DFT results

| crystal | space group | case | method | remark | highest-frequency Γ mode without LO–TO splitting [1/cm] | measured |
|---|---|---|---|---|---|---|
| TaTiFe4 | F-43m | - | SevenNet-0 (machine-learned potential) | without LO-TO splitting | 328 | - |
| Ge4SSe3 | Pmmm | - | SevenNet-0 (machine-learned potential) | without LO-TO splitting | 166 | - |
| RbBiSeTe | R3m, rhombohedral | cell parameters taken from RbBiSTe | DFT (PBEsol) | without LO-TO splitting | 153 | - |
| Ca-Cu-Al compound CaCuAl | P4/nmm, tetragonal | - | PET-MAD-S 1.6 (machine-learned potential) | without LO-TO splitting | 293 | - |
| strontium dicarbide-II | - | - | r2SCAN meta-GGA | without LO-TO splitting | 1913 | SrC2 (I4/mmm): highest zone-centre phonon 1850 cm⁻¹ (powder) |
| TiZrSnS6 | Cm | +1.6% biaxial strain in the (001) plane | r2SCAN+D3(BJ) | without LO-TO splitting | 361 | - |
| titanium silicide Ti2Si3 | P63/mmc, hexagonal | - | HSE06 hybrid DFT | without LO-TO splitting | 428 | - |
| barium palladium platinum oxide BaPdPt2O6 | Cmmm, orthorhombic | cell parameters taken from SrPdPt2O6 | DFT (PBEsol) | without LO-TO splitting | 726 | - |
| Mg-Rh-Ga compound Mg3RhGa2 | Immm, orthorhombic | - | DFT (PBEsol) | without LO-TO splitting | 300 | - |
| AgCuHgGeSe4 | I-4, tetragonal | biaxially strained by +0.5% in the (100) plane | PET-MAD-S 1.6+D3(BJ) (machine-learned potential) | without LO-TO splitting | 255 | - |
| Ca2PtAu | Fm-3m | - | DFT (PBEsol) | without LO-TO splitting | 222 | - |
| NaAu3TiS4 | P-43m | - | DFT (PBEsol) | without LO-TO splitting | 383 | - |
| lithium silver gallium sulfide LiAgGa2S4 | I-4, tetragonal | - | r2SCAN meta-GGA | without LO-TO splitting | 362 | - |
| cobalt nickel boride CoNiB2 | Amm2, orthorhombic | - | r2SCAN meta-GGA | without LO-TO splitting | 764 | - |
| Ca2AsPS6 | R3, rhombohedral | biaxially strained by -0.5% in the (0001) plane | rVV10 | without LO-TO splitting | 533 | - |
| Na3Sr3AsSb2 | P-62m, hexagonal | cell parameters taken from Na3Ba3AsSb2 | rVV10 | without LO-TO splitting | 170 | - |